Computed values

orthorhombic Al2Ga2N3P (space group Amm2), Amm2 order by PBE → E_f -0.59 eV atom⁻¹
chalcopyrite silver indium sulfide, -1% biaxial strain in the (110) plane by r2SCAN → a-axis lattice constant 5.900 Å, c 11.22 Å, ρ_calc 4.881 g/cm^3, average nearest-neighbor distance ⟨d_NN⟩ 2.493 Å, d_min(Ag–first shell) 2.553 Å, d_max from Ag to its first coordination shell 2.555 Å; vs lab value: unstrained AgInS2 (chalcopyrite, I-42d): a = 5.828, c = 11.19 Å (298 K, low-temperature form), density = 5 g/cm³ (low-temperature form)
cubic double perovskite strontium zinc tungstate, at 2 GPa by rev-vdW-DF2 → average volume per atom 12.6 Å³/atom; vs lab value: Sr2ZnWO6 (Fm-3m) at ambient pressure: volume = 12.59 Å³/atom (diffraction)
hexagonal zinc tin nitride (ZnSnN2) (space group P-6m2) by r2SCAN → density of electronic states g(E) within roughly 0.2 eV on either side of the Fermi level 0.235 states/eV per atom
orthorhombic Ag3Cu3Sn2 (space group Pmm2) by PET-OMAD-S (machine-learned potential) → average volume per atom 16.1 Å³/atom
monoclinic GeS5Se3Sn3 (space group Pm), +1.6% biaxial strain in the (001) plane by PBE+D3(BJ) (remark: doubtful) → effective mass of electrons 0.17 m_e
trigonal CrMo2N6Zr3 (space group P3m1) by PBE (remark: not the ground state) → total magnetic moment per atom 0.18 μB per atom
tetragonal KLaO6Sn2 (space group P4/mmm), +3% biaxial strain in the (001) plane, other dimensions held by r2SCAN → average nearest-neighbor distance ⟨d_NN⟩ 2.225 Å, d_min(O–first shell) 2.024 Å, d_max from O to its first coordination shell 2.108 Å